compound & symmetry & case & theory & remark & result & observed \\
\hline
Sr2Ni2SbAsN & P1 & - & DFT-HSE06 & doubtful: it includes the strain energy of another functional's geometry & mixing enthalpy with respect to C2/m Sr$_{2}$Ni$_{2}$As$_{2}$N and C2/m Sr$_{2}$Ni$_{2}$Sb$_{2}$N 15.63 meV per atom & - \\
NiAs-type MgTe & - & strontium on the magnesium site (Sr$_{Mg}$), 1 in every 24 substituted & vdW-DF2 & - & substitution energy -1.49 eV & - \\
TiAu$_{2}$ & I4/mmm, #139 & silicon on the titanium site (Si$_{Ti}$), 1 in every 9 substituted & PBEsol+DMFT & - & largest local d moment surviving at long times in the paramagnet 0.461 μ_B; maximum short-time (τ = 0) d-shell moment 1.685 μ_B & - \\
HfTiZn2 & P4/mmm & W substituting for Ti, 1 in 8 & DFT-PBEsol & - & substitution energy 1.80 eV & - \\
Ni$_{4}$Bi$_{2}$Sb$_{2}$AsP$_{3}$ & P1, #1 & - & DFT-HSE06 & - & theoretical band gap 0.00 eV & - \\
Pb$_{5}$Sn$_{3}$Te$_{8}$ & Cmmm, #65 & sodium on the lead site (Na$_{Pb}$) (site 3 of 3), 1 in every 10 substituted & MACE-MPA-0 (machine-learned potential) & doubtful: the cells may differ in a second way, such as a distortion that only some of them made, so their differences needn't come from the stated change & substitution energy -0.77 eV & - \\
RuIrCo3 & - & (010) film, about 7 Å thick (on the ordered crystal's own axes), with Rh for the outermost Co & DFT-r2SCAN & - & average DOS within approximately ±0.2 eV of the Fermi level 1.260 states/eV per atom; spin polarization near the Fermi level -9.24 %; largest atomic spin magnetic moment 2.048 μ_B & - \\
CaPd$_{2}$SiP & I4mm, #107 & (100) slab, 8.2 Å thick & DFT (LDA) & - & electron work function 4.38 eV & - \\
Ni$_{3}$CuAl$_{2}$ & P4/mmm, #123 & (110) slab, 8.2 Å thick & DFT-r2SCAN & - & average DOS within approximately ±0.2 eV of the Fermi level 0.497 states/eV per atom & - \\
TaRuCoZn & F$\bar{4}$3m, #216 & - & DFT-r2SCAN & - & average DOS within approximately ±0.4 eV of the Fermi level 0.222 states/eV per atom & - \\
BaSi$_{2}$ & Pnma, #62 & oxygen on the silicon site (O$_{Si}$) (site 2 of 3), 1 in every 16 substituted & DFT-HSE06 & - & theoretical width of the largest electronic gap close to E$_{F}$ 0.882 eV; theoretical ε(lowest unoccupied) − ε(highest occupied) 0.000 eV & undoped BaSi2 (Pnma): band gap 1.24 eV (diffuse reflectance) \\
MgSnP & R$\bar{3}$m, #166 & (10$\bar{1}$1) slab, 7.6 Å thick & DFT-HSE06 & doubtful: it includes the strain energy of another functional's geometry & specific surface energy 0.66 J m⁻² & - \\
Ga$_{5}$Al$_{3}$P$_{6}$As$_{2}$ & Cm, #8 & silicon on the phosphorus site (Si$_{P}$) (site 4 of 6), 1 in every 12 substituted & DFT-HSE06 & - & theoretical width of the largest electronic gap close to E$_{F}$ 1.684 eV; theoretical ε(lowest unoccupied) − ε(highest occupied) 0.000 eV & - \\
TiHg$_{2}$Cd & P4/mmm, #123 & - & DFT-PBEsol & - & average DOS within approximately ±0.4 eV of the Fermi level 0.823 states/eV per atom; spin polarization near the Fermi level -2.33 %; largest atomic spin magnetic moment 0.391 μ_B & - \\
Pd6Al5 & Immm & (001) surface, 12.9 Å film & DFT-HSE06 & doubtful: it includes the strain energy of another functional's geometry & specific surface energy 1.34 J m⁻² & - \\
Sr$_{4}$YTe$_{5}$ & I4/m, #87 & - & PET-OMAD-S (machine-learned potential) & - & volume per atom 34.0 Å³/atom & - \\
Sb$_{2}$Se$_{2}$Te & R$\bar{3}$m, #166 & platinum on the antimony site (Pt$_{Sb}$), 1 in every 26 substituted & MS-B86bl & doubtful: the moment doesn't fit the electron count, so bands are partly filled on this k-mesh & total spin moment per cell 0.502 μ_B; largest atomic spin magnetic moment 0.115 μ_B & - \\
Sr$_{3}$Al$_{2}$SnGe & Imm2, #44 & (100) slab, 6.5 Å thick & DFT-r2SCAN & - & specific surface energy 0.90 J m⁻² & - \\
Y$_{2}$ZnIn & Fm$\bar{3}$m, #225 & (110) slab, 5.1 Å thick & DFT-HSE06 & doubtful: it includes the strain energy of another functional's geometry & specific surface energy 1.10 J m⁻² & - \\
Co$_{3}$Pd$_{3}$Ni & R3m, #160 & (11$\bar{2}$0) slab, 3.9 Å thick & DFT-r2SCAN & - & magnetization M 1.16 μ_B/atom & - \\
HfZrZn$_{4}$ & Immm, #71 & (100) slab, 6.4 Å thick & r2SCAN+SOC & - & average DOS within approximately ±0.2 eV of the Fermi level 0.942 states/eV per atom & - \\
Au$_{6}$CuAl$_{2}$ & Fmmm, #69 & (001) slab, 6.2 Å thick & vdW-DF2 & - & electron work function 4.67 eV & - \\
In$_{2}$Al$_{2}$N$_{3}$P & Pm, #6 & neutral aluminum vacancy (V$_{Al}$) (next to 3 N and 1 P), supercell of 32 atoms & DFT-PBEsol & - & average DOS within approximately ±0.4 eV of the Fermi level 0.203 states/eV per atom & - \\
In$_{4}$Al$_{3}$As$_{4}$Sb$_{3}$ & Imm2, #44 & neutral arsenic vacancy (V$_{As}$) (site 3 of 4), supercell of 28 atoms & DFT-r2SCAN & - & average outward displacement of the defect's nearest neighbors -0.175 Å; maximum atomic displacement in the host lattice 0.961 Å & - \\